Simulation summary

At the Stillinger-Weber (force field) level, ZnHgSeTe (space group No. 31) (ε = +1% along [100], all other strain components zero) shows an energy relative to the unstrained structure of 0.637 meV atom⁻¹ and a uniaxial stress (+ tensile, − compressive) of 0.724 GPa. According to HSE06+D3, C6H2B2Cl2O4 (space group No. 2) (4 GPa) has an a-axis lattice constant of 4.115 angstrom, a length of lattice vector b of 6.470 angstrom, a c of 7.087 angstrom, a D_calc of 2.193 g cm⁻³, a mean NN distance of 1.340 angstrom and a shortest C–neighbor distance in the first coordination shell of 1.073 angstrom. Measurements on C6H2B2Cl2O4 (P-1) find a = 4.411, b = 6.761, c = 7.515 Å (100 K, diffraction, on the paper's own axes). According to AM05, MgGeO3 (space group No. 155) (remark: doubtful) has a hole effective mass (harmonic mean over directions) of 2.552 m_e. At the LDA+U level, VCdF6 (space group No. 225) ((001)-layered antiferromagnetic order) shows a net magnetization of 0.00 μB/atom.